Calculated properties

rVV10 gives trigonal ZrPt₃S₅Te₃ (#156) a lowest Γ-point phonon frequency excluding acoustic modes (imaginary reported as negative) of 21.31 cm⁻¹.
HSE06+D3(BJ) predicts that 2H-VTe₂ (#194) has a lowest Γ-point phonon frequency excluding acoustic modes (imaginary reported as negative) of 28.49 cm⁻¹.
Stillinger-Weber (force field) gives hexagonal Zn₃SeTe₂ (#186) a B_0 of 69 GPa.
DFT-PBEsol predicts that Ga2AlN2As (Imm2) has a ΔE_f of -0.46 eV atom⁻¹.
DFT-PBEsol predicts that ZrO2 (Pbca) (on the lattice of SnO2) has a theoretical E_g^dir of 3.859 eV. In the lab, unstrained ZrO2 (monoclinic, P21/c) shows a smallest direct gap of 5.3 eV (electron energy loss spectroscopy).
OFR2 predicts that AlB2-type MnB2 (P6/mmm) (+3.38% shear strain between [0001] and [11-20]) has a net magnetic moment μ of 0.00 μ_B/atom. Experimentally, unstrained MnB2 (P6/mmm) has a saturation moment per atom of 0.19 μB (per Mn atom, corrected for Mn3B4 impurity).
DFT (r2SCAN) gives orthorhombic SnTaTi₂ (#40) a ΔE_f of -0.23 eV atom⁻¹.
GW (G₀W₀@PBEsol) gives tetragonal Zn₂Mg₃O₅ (#139) (external pressure of 3 GPa) a theoretical E_g^dir of 5.201 eV.